Compound & Symmetry & Method & Volume [Å³/atom] & measured \\
\hline
SrPd3Au9 & C2/m & DFT (r2SCAN) & 18.6 & - \\
rhombohedral HfScPTe & #160 & DFT (r2SCAN) & 21.3 & - \\
CuAsS2 & Pna21 & DFT (r2SCAN) & 21.2 & - \\
triclinic MnAgLi2Cl6 & #1 & r2SCAN+U & 20.8 & - \\
WRhIr & P21/m & DFT (r2SCAN) & 14.4 & - \\
C24H20I8N2 & P-1 & r2SCAN+rVV10 & 14.3 & - \\
orthorhombic Ga2PdSr & #63 & DFT (r2SCAN) & 21.8 & - \\
Sr2Pt4InGa3 & P-4m2 & DFT (r2SCAN) & 20.6 & - \\
Ba2TmAg5S6 & C2/m & DFT (r2SCAN) & 23.1 & - \\
monoclinic GaBa2LiO4 & #11 & DFT (r2SCAN) & 15.5 & - \\
rhombohedral Ta6SnK2Br18 & #148 & r2SCAN+rVV10 & 27.3 & - \\
triclinic C16H8O3 & #2 & r2SCAN+rVV10 & 10.2 & - \\
trigonal indium selenoiodide & #156 & r2SCAN+rVV10 & 31.1 & InSeI (I41/a): volume 36.45 Å³/atom (diffraction) \\
V8Co & I4/mmm & DFT (r2SCAN) & 12.8 & - \\
monoclinic ordered Sn0.5Ge0.5Se & #11 & r2SCAN+rVV10 & 24.8 & - \\
monoclinic Sn2GeS4 & #14 & r2SCAN+rVV10 & 25.0 & - \\
hexagonal AgCuBa2As2 & #187 & r2SCAN+rVV10 & 26.1 & - \\
Mn3Ni & P4/mmm & DFT (r2SCAN) & 13.5 & - \\
hexagonal FeDy6Sb2 & #189 & r2SCAN+rVV10 & 26.5 & volume 26.45 Å³/atom (diffraction) \\
monoclinic Ga3Co2Ca2 & #12 & DFT (r2SCAN) & 18.4 & - \\
rhombohedral Au2Mg2LaGe2 & #166 & DFT (r2SCAN) & 20.3 & - \\
tetragonal Ir2CrMo & #139 & DFT (r2SCAN) & 14.2 & - \\
cubic TlCs2AsF6 & #225 & DFT (r2SCAN) & 20.9 & - \\
rhombohedral SnSc2CoO6 & #146 & r2SCAN+U & 11.6 & - \\
rhombohedral ZnAuPd2Sc4 & #166 & DFT (r2SCAN) & 18.4 & - \\
orthorhombic Mo2Sr2O5N & #47 & r2SCAN+U & 12.8 & - \\
hexagonal SnNb4C2S & #187 & DFT (r2SCAN) & 14.9 & - \\
Sr5Cr3O12F & P63 & r2SCAN+U & 15.2 & - \\
Ba3Sr3Ga4 & Amm2 & DFT (r2SCAN) & 37.0 & - \\
tetragonal BiRhNa & #129 & DFT (r2SCAN) & 23.1 & - \\
cubic AlY3 & #221 & DFT (r2SCAN) & 27.6 & - \\
monoclinic InBiLi2Se4 & #10 & DFT (r2SCAN) & 23.0 & - \\